With SevenNet-0 (machine-learned potential), we obtain for Cu replacing Zn (CuZn) in BaIrZnIn [R3m] (sublattice concentration 1/8) a substitutional energy of 0.4 eV.
With BEEF-vdW, we obtain for a neutral Ga-on-Ge antisite (site 2 of 3) in La2Cu3GaGe4 [P-4m2] (30-atom cell) an electronic density of states near the Fermi level (within about 0.4 eV) of 0.296 states/eV per atom.
With r2SCAN+D3(BJ), we obtain for GaS [C2/m] a computed energy gap of 2.2 eV. In experiments on GaS (P63/mmc), the band gap is 2.4 eV (approximate).
With DFT (PBEsol), we obtain for melilite-type Sr$_2$MnGe$_2$O$_7$ a computed largest spacing between adjacent energy levels near the Fermi level of 0.767 eV and a computed electronic gap between occupied and empty levels of 0.767 eV. As measured, it has a band gap of 3.5 eV (powder, diffuse reflectance).
Calculations on V2MoPd [P4/mmm] with DFT (PBEsol) yield a θ$_D$ from elastic constants of 394.6 K.
Calculations on Mg replacing Cu (MgCu) in CaCu$_2$O$_3$ [Pmmn] (sublattice concentration 1/16) with BEEF-vdW yield an electronic density of states near the Fermi level (within about 0.4 eV) of 0.299 states/eV per atom.
Calculations on the neutral S vacancy (VS) (site 2 of 5) in W$_2$Sn$_2$S$_7$Se [Cm] (36-atom simulation cell) with r2SCAN meta-GGA yield an electronic density of states near the Fermi level (within about 0.4 eV) of 0.278 states/eV per atom.
With r2SCAN meta-GGA, we obtain for the (010) surface plane of Rh$_5$Sn [Cmmm] (thickness t = 17.4 Å) a vacuum work function of 4.8 eV.
With r2SCAN+rVV10, we obtain for the (101) surface plane of CaAg$_4$Zn$_2$ [I4/mmm] (thickness t = 12.5 Å) a vacuum work function of 4.3 eV.
Calculations on Pb3Cd5S6Te2 [Cm] with HSE06 hybrid DFT yield a computed largest spacing between adjacent energy levels near the Fermi level of 1.685 eV and a computed electronic gap between occupied and empty levels of 1.685 eV.
With HSE06 hybrid DFT, we obtain for the (0001) surface of VPd3 [P63/mmc] (8.8 Å film) (remark: doubtful: the cells may be in different spin or electronic states, so their differences needn't come from the stated change) an electronic density of states near the Fermi level (within about 0.2 eV) of 0.326 states/eV per atom, a spin polarisation of the electronic states near the Fermi level of 11.03 % and a highest spin magnetic moment among all atomic sites of 2.158 Bohr magnetons.
With SOGGA11, we obtain for Pd replacing Cu (PdCu) (next to 12 Co, 3 Cu and 1 Nb) in TiNbCo$_8$Cu$_2$ [Cm] (sublattice concentration 1/6) an electronic density of states near the Fermi level (within about 0.4 eV) of 1.504 states/eV per atom, a spin polarisation of the electronic states near the Fermi level of -36.68 %, a cell spin magnetic moment of 20.89 Bohr magnetons and a highest spin magnetic moment among all atomic sites of 1.307 Bohr magnetons.
With mBEEF, we obtain for Au replacing Mg (AuMg) (site 3 of 3) in Mg$_9$In$_4$ [I4/m] (sublattice concentration 1/27) (remark: doubtful: it includes the strain energy of another functional's geometry) a substitutional energy of -0.9 eV.
Calculations on Sb replacing Si (SbSi) (site 4 of 4) in Co$_5$Ni$_3$Si$_4$ [Pm] (sublattice concentration 1/8) with DFT (PBEsol) yield a substitutional energy of 2.3 eV.
Calculations on the (010) surface plane of Zn$_2$SeTe [Cm] (thickness t = 6.2 Å) with DFT (PBEsol) yield a computed energy gap of 1.6 eV. Measurements on bulk ZnSe0.5Te0.5 (alloy, F-43m) find a band gap of 2.3 eV.
Calculations on Bi replacing Sb (BiSb) in BaInSb [Pnma] (sublattice concentration 1/8) with optB86b-vdW (remark: doubtful: it includes the strain energy of another functional's geometry) yield a substitutional energy of 0.3 eV.